Simulation summary

| Crystal | Symmetry | Case | Functional | Remark | Result | measured |
|---|---|---|---|---|---|---|
| orthorhombic RuNi$_3$Si$_8$ | Cmmm, No. 65 | -0.5% equibiaxial strain in (001) | MACE-MPA-0 (machine-learned potential) | - | volume 13.8 Å³/atom | - |
| monoclinic ZrTi$_3$Si$_3$Ge | Pm, No. 6 | -1.2% equibiaxial strain in (001) | PBEsol | - | volume 15.3 Å³/atom | - |
| cubic NiHg$_4$ | Im$\bar{3}$m, No. 229 | pressure: 4.5 GPa | PBEsol | - | calculated band gap 0.00 eV | - |
| ScAl3N4 | Pm-3m | at 8 GPa | GW (G0W0 from PBE) | - | calculated band gap 3.52 eV | - |
| orthorhombic Mn$_2$CoNi | Pmmm, No. 47 | +2.25% (100) biaxial strain, out-of-plane dimension fixed | PBEsol | - | density of states within about 0.4 eV of the Fermi level 1.298 states/eV per atom; spin polarisation near the Fermi level -22.24 %; largest spin moment on one atom 2.762 μB | - |
| FeSe | - | sheet, -0.8% biaxial strain in its plane | PBE | doubtful | mean distance to the nearest neighbour 2.299 Å; height between the outermost atoms 2.795 Å; shortest distance from Se to its first shell of neighbours 2.299 Å; longest distance from Se to its first shell of neighbours 2.299 Å | - |
| monoclinic MnCoB$_2$P$_2$ | Pm, No. 6 | - | PBEsol | - | density 5.365 g/cm³; mean distance to the nearest neighbour 2.014 Å; lattice constant a 4.085 Å; lattice constant b 3.111 Å; lattice constant c 4.867 Å; β of the conventional cell 98.95 ° | - |
| orthorhombic Fe$_2$PtPd$_3$Ni$_2$ | Amm2, No. 38 | ε_[010] = +3.6%, uniaxial | EAM (force field) | - | energy relative to the unstrained cell 4.809 meV/atom; uniaxial stress, positive in tension 3.424 GPa | - |
| monoclinic W$_2$MoReTe$_8$ | Pm, No. 6 | - | PET-OMat-S (machine-learned potential) | doubtful: it includes the strain energy of another functional's geometry | formation energy -0.10 eV/atom | - |
| SnBi$_2$Te$_4$ | - | sheet | LDA | - | lowest optical phonon at the zone centre (negative if imaginary) 28.56 cm⁻¹ | - |
| PbSnCl$_4$ | - | sheet, ε = +4% along the shortest lattice translation, zero transverse strain | PBEsol | - | energy relative to the unstrained cell 3.235 meV/atom; uniaxial stress, positive in tension 0.678 N/m | - |
| monoclinic Au$_3$Ag$_2$In$_2$Sb$_3$ | C2/m, No. 12 | - | PET-OMat-S (machine-learned potential) | without LO-TO splitting | highest zone-center phonon frequency 155 cm-1 | - |
| 2H-GaP | - | - | r²SCAN | - | calculated band gap 1.81 eV | GaP (wurtzite, P63mc): band gap = 2.13 eV (nanostructure, 4 K) |
| Si$_2$AsP | - | sheet, biaxially strained in plane by +1% | PET-OMAD-S (machine-learned potential) | - | energy relative to the unstrained cell 1.811 meV/atom; mean in-plane stress, positive in tension 0.913 N/m | - |
| cubic Fe$_5$W$_3$ | Im$\bar{3}$m, No. 229 | - | AM05 | - | density of states within about 0.2 eV of the Fermi level 1.089 states/eV per atom; spin polarisation near the Fermi level 35.21 %; largest spin moment on one atom 2.437 μB | - |
| tetragonal NaBa$_4$Sb$_3$O | I4/mcm, No. 140 | - | r²SCAN | - | hole mass (harmonic mean over directions) 0.730 m_e | - |
| tetragonal GeO$_2$ | I$\bar{4}$m2, No. 119 | -1% equibiaxial strain in (100) | LDA | - | volume 16.0 Å³/atom | unstrained GeO2 (P42/mnm): volume = 9.22 Å³/atom (diffraction) |
| Hf2ZrMoN4 | P4mm | at 2 GPa | PBEsol | - | density of states within about 0.2 eV of the Fermi level 0.450 states/eV per atom | - |
| tetragonal SrZrB$_4$C$_4$ | P4/m, No. 83 | - | revPBE | doubtful: it includes the strain energy of another functional's geometry | formation energy -0.29 eV/atom | - |
| Ge5Si2C | P3m1 | - | SCAN | - | calculated band gap 0.00 eV | - |
| orthorhombic RuFe$_5$Pt$_2$ | Cmmm, No. 65 | - | r²SCAN | doubtful: it includes the strain energy of another functional's geometry | formation energy -0.09 eV/atom | - |
| tetragonal RuNi | P4/mmm, No. 123 | - | LDA | without LO-TO splitting | highest zone-center phonon frequency 249 cm-1 | - |
| orthorhombic BaSrHfPbO$_6$ | Pmm2, No. 25 | - | PBE | doubtful | hole mass (harmonic mean over directions) 1.279 m_e | - |
| D022 VAl3 | I4/mmm | - | PBE | without LO-TO splitting | highest zone-center phonon frequency 378 cm-1 | - |